compound & symmetry & case & theory & result & expt. \\
\hline
trigonal Cs1 Ge1 O4 V1 & #156 & gap: G0W0 & the Bethe-Salpeter equation (on r2SCAN's bands, from G0W0's gap) & computed first bright exciton energy (based on the G0W0 gap) 3.75 eV & - \\
monoclinic Li1 P5 Si2 & #12 & - & r2SCAN+rVV10 & crystal density 2.28 g cm⁻³; ΔE vs. competing phases 46 meV per atom; cohesive energy of the solid 3.88 eV per atom & - \\
Cu4Te3Se & Pmm2 & - & r2SCAN+rVV10 & net magnetization 0.00 μB/atom & - \\
rhombohedral In1 Te3 Y1 & #160 & temperature: 300 & r2SCAN+rVV10 & maximum over directions of the lattice thermal conductivity (LTC) at 300 K using r²SCAN with a dispersion correction 4.9 W/(m K); lattice thermal conductivity anisotropy κ$_{max}$/κ$_{min}$ at 300 K (dispersion-corrected r2SCAN) 5.0; average LTC at 300 K excluding isotope scattering, from r2SCAN Boltzmann transport calculations 3.65 W/(m K); mean relative phonon linewidth at 300 K (dispersion-corrected r2SCAN) 1.3 %; four-phonon contribution to the total scattering rate of heat-carrying phonons at 300 K (BTE, r2SCAN) 12 %; cutoff MFP giving half of the total lattice thermal conductivity at 300 K by the BTE with the r2SCAN meta-GGA 44.9 nm & - \\
hexagonal lithium zinc arsenide (LiZnAs) & #186 & gap: HSE06, wavelength: 1550, thickness: 500 & r2SCAN with independent particles and HSE06's gap, at long wavelengths & n(0) (IPA) 3.31; Δn(ω→0) in the IPA 0.120 & - \\
tetragonal Al1 Ir2 Mg1 & #123 & - & r²SCAN & crystal density 12.91 g cm⁻³; ΔE vs. competing phases 2 meV per atom; cohesive energy of the solid 5.66 eV per atom; density of states at the Fermi level 0.23 per eV per atom & - \\
tetragonal Mo1 Pt1 S1 & #129 & - & r2SCAN+rVV10 & E$_f$ -0.44 eV per atom & - \\
trigonal Cd1 O6 Sb2 & #162 & - & r2SCAN+rVV10 & crystal density 6.57 g cm⁻³; cohesive energy of the solid 4.27 eV per atom & - \\
zinc blende ZnSe & - & - & r²SCAN & crystal density 5.27 g cm⁻³; ΔE vs. competing phases -527 meV per atom; cohesive energy of the solid 2.85 eV per atom & density 5.263 g/cm³, cohesive energy 119.2 kcal/mol (atomization energy per formula unit) \\
tetragonal Ac1 Ag1 Bi2 & #129 & - & r2SCAN+rVV10 & crystal density 10.42 g cm⁻³; ΔE vs. competing phases -35 meV per atom; cohesive energy of the solid 3.70 eV per atom; density of states at the Fermi level 0.29 per eV per atom & - \\
1T-niobium ditelluride & - & - & r2SCAN+rVV10 & crystal density 7.07 g cm⁻³; ΔE vs. competing phases 33 meV per atom; cohesive energy of the solid 4.40 eV per atom; density of states at the Fermi level 0.66 per eV per atom & NbTe2 (C2/m): density 7.6 g/cm³ \\
hexagonal Be1 Si1 Th1 & #194 & - & r2SCAN+rVV10 & V/N 18.9 A^3/atom & - \\
tetragonal Br4 I1 In1 Sn2 & #140 & - & r2SCAN+rVV10 & VB1–VB2 splitting at the VBM 0.49 eV; smallest splitting between the lowest and next conduction bands near the conduction band minimum 0.84 eV; smallest separation ΔE$_{min}$ to the next band for near-edge hole states 0.00 eV & - \\
Mg6PdPt & P4/mmm & - & r2SCAN, for the best-conducting or the mean polarisation & energy of the first plasmon for the polarisation of highest conductivity or averaged over polarisations 12.47 eV & - \\
Sr8Al12O21Te2 & Cm & - & r²SCAN & crystal density 3.37 g cm⁻³; ΔE vs. competing phases 49 meV per atom; cohesive energy of the solid 5.84 eV per atom & - \\
tetragonal Mg2 Ni1 Pt1 Sb2 & #115 & - & r2SCAN+rVV10, from the Fermi surface & mean free-carrier plasma frequency ω$_{pl}$ 5.38 eV & - \\
hexagonal C1 Co1 Re1 & #186 & - & r²SCAN & V/N 10.5 A^3/atom & - \\
hexagonal I1 La2 Ni2 & #187 & - & r2SCAN+rVV10 & E$_f$ -0.77 eV per atom & - \\
trigonal Ag1 Al1 Mg1 Sb2 & #156 & - & r²SCAN & E$_f$ -0.13 eV per atom & - \\
RbAg3TeSe & C2/m & - & HSE06 & computed energy gap 0.79 eV & - \\
Mn2AgHg & Fm-3m & - & r²SCAN & E$_f$ 0.04 eV per atom & - \\
trigonal Pb1 S2 Tl2 & #164 & - & optB86b-vdW & V/N 29.1 A^3/atom & - \\
rhombohedral Li4 Sb2 Sr1 & #166 & temperature: 600, bands: hse06, doping: 20 & Boltzmann transport at a constant relaxation time (r2SCAN's bands fitted to HSE06's, with spin-orbit coupling) & p-type Seebeck coefficient S (CRTA, p = 10²⁰ cm⁻³, T = 600 K) 140 μV/K; conductivity effective mass at a hole concentration of 10²⁰ cm⁻³ and 600 K 0.50 m_0; N$_v$*K* for holes (p = 10²⁰ cm⁻³, T = 600 K) 1.3; maximum p-type power factor at 600 K (τ = 10 fs) 12.0 μW/(cm K²); p-type PF_max (best axis, 600 K, τ = 10 fs) 14.2 μW/(cm K²); p-type PF_best/PF_worst at 600 K and the optimal doping for the best axis 1.8 & - \\
tetragonal Cs2 F4 Hg1 & #139 & - & r²SCAN & E$_f$ -2.40 eV per atom & - \\
monoclinic Bi3 Cl1 S2 Se2 & #12 & - & strained cells' stresses (r2SCAN+D4) & input longitudinal modulus for the AMSET calculation 55 GPa & - \\
cubic Ac1 Ca1 Rh4 & #216 & - & PBE & net magnetization 0.00 μB/atom & - \\
tetragonal Cs3 F6 Y1 & #139 & - & r2SCAN+rVV10 & V/N 24.4 A^3/atom & volume 23.21 Å³/atom (diffraction) \\
Li6GeBr8 & Fm-3m & - & DD-RSH-CAM with spin-orbit coupling & computed energy gap 4.92 eV & - \\
trigonal Hf1 N1 Zr1 & #156 & - & PBEsol & E$_f$ -1.32 eV per atom & - \\
Rb4Au3H & Im-3m & - & r2SCAN+rVV10 & computed direct gap E$_g$^dir 0.61 eV & - \\
cubic Mn1 Pd2 Te1 & #225 & - & r²SCAN & largest local moment 4.32 μB; μ_0M_s 0.00 T; unsigned degree of spin polarisation at E$_F$ 0.0 %; lowest energy among non-FM spin configurations, referenced to FM -40 meV per magnetic atom & - \\
pyrochlore lead pyrotantalate & - & - & HSE06 & V/N 14.0 A^3/atom & - \\